formula  symmetry  system  lab value  theory  mean atomic volume [A^3/atom]
HfZr  P-6m2  +1% biaxial strain in the (0001) plane  -  rSCAN  23.1
GaAu6Pd  I4/mmm  -  -  vdW-DF-C09  16.8
C4H6N4O3Se2  P-1  -1.6% (100) biaxial strain  -  r2SCAN+D3(BJ)-ATM  11.1
MoNb2S8  C2/m  -  -  DFT (PBEsol)  24.8
tetragonal WO3  P4/ncc  uniaxial strain ε = +0.75% along [001]  unstrained WO3 (P4/ncc): volume 13.74 Å³/atom (diffraction)  DFT (r2SCAN)  13.7
SnCoMn2  F-43m  under an applied pressure of 20 GPa  -  DFT (PBEsol)  11.9
Ni2VSi3  R3m  -  -  DFT (r2SCAN)  13.2
PdCaPO6  P312  -3.6% (0001) biaxial strain  -  TM  11.1
CuNi5  P-6m2  -  -  DFT (PBEsol)  10.5
ordered Cu2ZrTe2.5S0.5  Cm  +1.5% (001) biaxial strain  -  DFT (PBEsol)  23.7
VAg3Sc3S8  R-3m  -  -  PET-OMat-S (machine-learned potential)  20.3
Hf2Se  P6_3/mmc  -  -  r2SCAN+SOC  20.8